First-principles data

| compound | symmetry | system | theory | remark | V/N [Å3/atom] | experiment |
|---|---|---|---|---|---|---|
| PbTiO2Te | P4/mmm | - | PBE | - | 19.0 | - |
| In2Al2As3Sb | Pm | - | r2SCAN | - | 27.1 | - |
| Nb2NAsO | P2/m | at 4 GPa | MACE-MPA-0 (machine-learned potential) | doubtful: it relaxed to a cell whose proportions differ from the given one's by over 8% | 18.5 | - |
| Cd4S3Se | Pm | - | PBE | - | 26.5 | - |
| SiBC | P-6m2 | - | PBE | - | 9.8 | - |
| AuCu6 | R-3m | -1% uniaxial strain along [0001] | EAM (force field) | - | 12.8 | - |
| WVAs2Cl2 | P-6m2 | - | PBE+D3(BJ) | - | 17.3 | - |
| B2 FeCo | - | - | rev-vdW-DF2 | - | 11.2 | volume 11.66 Å³/atom (diffraction) |
| Td-tungsten ditelluride | - | - | r²SCAN+D3(BJ) | - | 26.1 | - |
| Si7C4Ge3 | R3m | at 1.5 GPa | GFN1-xTB (tight binding) | - | 16.0 | - |
| cubic sodium tantalate | Pm-3m | -1.5% uniaxial strain along [001] | SevenNet-0+D3(BJ) (machine-learned potential) | - | 12.3 | unstrained NaTaO3 (Pm-3m): volume 12.15 Å³/atom (diffraction) |
| SrAl2ZrO6 | P4/mmm | at 4 GPa | PBEsol | - | 9.8 | - |
| Ge4Si3C | Cm | -2.4% biaxial strain in the (001) plane | r2SCAN | - | 18.1 | - |
| tungsten trioxide (WO3) | Pm-3m | +0.8% biaxial strain in the (111) plane | PET-OMAD-S (machine-learned potential) | - | 13.9 | unstrained WO3 (P21/c): volume 13.24 Å³/atom (diffraction) |
| Fe2Ni2O | Cmmm | -0.75% uniaxial strain along [001] | PBEsol | - | 10.5 | - |
| WC-type tantalum carbide | P-6m2 | - | LDA | - | 11.1 | TaC (Fm-3m): volume 11.04 Å³/atom (diffraction) |
| Sn4S3Se5 | Cm | -1% biaxial strain in the (100) plane | LDA | - | 23.4 | - |
| Mg3Sb2 | P-3m1 | - | PET-MAD-S 1.6 (machine-learned potential) | - | 26.1 | volume 26.18 Å³/atom (diffraction) |
| Al2Ga2P3As | Pm | - | MACE-MPA-0 (machine-learned potential) | - | 21.6 | - |
| CaF2-type PtGa2 | - | - | PBEsol | - | 17.4 | volume 17.21 Å³/atom (diffraction) |
| Mn3Co4CdO12 | Im-3 | - | PBE+U | - | 9.9 | - |
| NiCuIn3 | P3m1 | -0.5% uniaxial strain along [1-100] | PBEsol | - | 17.9 | - |
| zirconium silicate (ZrSiO4) | Ima2 | - | PBEsol | - | 25.4 | ZrSiO4 (I41/amd): volume 10.86 Å³/atom (diffraction) |
| CdZnSe2 | P63mc | - | PET-MAD-S 1.6 (machine-learned potential) | - | 25.7 | - |
| TiNb2TaO8 | Pm | +1.2% biaxial strain in the (010) plane | PBE | - | 11.9 | - |
| TaSi2C3 | P3m1 | - | PBEsol | - | 11.5 | - |
| roquesite (copper indium sulfide) | - | - | CHGNet 0.3.0 (machine-learned potential) | - | 21.7 | volume 21.04 Å³/atom (diffraction) |
| karrooite (magnesium dititanate) | Cmcm | +2% biaxial strain in the (001) plane | PET-MAD-S 1.6 (machine-learned potential) | - | 11.7 | unstrained MgTi2O5 (Cmcm): volume 11.37 Å³/atom (diffraction) |
| BYNO (Ba2YNbO6) | P4/mmm | P4/mmm order with 67% unlike pairs | PBE | - | 15.5 | Ba2YNbO6 (Fm-3m): volume 14.99 Å³/atom (diffraction) |
| LaB2C2 | P4/mbm | +2% biaxial strain in the (001) plane | PBE | - | 12.0 | unstrained LaB2C2 (P4/mbm): volume 11.55 Å³/atom (diffraction) |
| Nb8As3P5 | Cm | +2% biaxial strain in the (001) plane | PET-OMat-S (machine-learned potential) | - | 17.2 | - |
| AlGaP2 | P-4m2 | -1.5% uniaxial strain along [110] | PBEsol | - | 20.2 | - |